[hybrid DFT (HSE06)] Ba3P2S8 (space group P-3m1): calculated smallest direct gap = 3.06 eV
[hybrid DFT (HSE06)] Mg8ZnN6 (space group P63/mcm): calculated smallest direct gap = 2.18 eV
[hybrid DFT (HSE06)] CH2ClF (space group P21): calculated smallest direct gap = 7.74 eV
[hybrid DFT (HSE06)] LiMnIrH6 (space group F-43m): calculated smallest direct gap = 4.19 eV
[hybrid DFT (HSE06)] Cs2KSbBr6 (space group Fm-3m): calculated smallest direct gap = 3.60 eV
[hybrid DFT (HSE06)] NaBS2 (space group R-3c): calculated smallest direct gap = 3.41 eV
[hybrid DFT (HSE06)] CsLiCd3O4 (space group Cm): calculated smallest direct gap = 2.28 eV, calculated E_g (with SOC) = 2.28 eV
[DFT (r2SCAN)] rock-salt KI: calculated smallest direct gap = 4.58 eV [experimental value: band gap = 6.0 eV (rocksalt)]
[hybrid DFT (HSE06)] MgSb2Te4 (space group R-3m): calculated smallest direct gap = 0.77 eV, calculated E_g (with SOC) = 0.46 eV
[hybrid DFT (HSE06)] TiCoBi (space group F-43m): calculated smallest direct gap = 2.17 eV
[hybrid DFT (HSE06)] wurtz-stannite Ag2CdSiS4: calculated smallest direct gap = 2.21 eV, density = 4.47 g cm⁻³, formation energy ΔE_cp relative to the most competing phases = -16 meV/atom [experimental value: band gap = 2.56 eV (powder, diffuse reflectance)]
[hybrid DFT (HSE06)] KBa4B3N6 (space group Im-3m): calculated smallest direct gap = 3.67 eV
[hybrid DFT (HSE06)] In2SbP (space group I-42d): calculated smallest direct gap = 0.76 eV
[hybrid DFT (HSE06)] Ge2SeS (space group P-1): calculated smallest direct gap = 1.54 eV [experimental value: Ge2SeS (alloy, Pnma): smallest direct gap = 1.38 eV (polarised absorption and photoreflectance)]
[hybrid DFT (HSE06)] Y2(SeO3)2(SeO4) (space group C2/c): calculated smallest direct gap = 5.20 eV, density = 4.64 g cm⁻³, formation energy ΔE_cp relative to the most competing phases = 45 meV/atom
[hybrid DFT (HSE06)] Ca2NdFeO6 (space group Pc) (remark: 4f levels left out): calculated smallest direct gap = 2.78 eV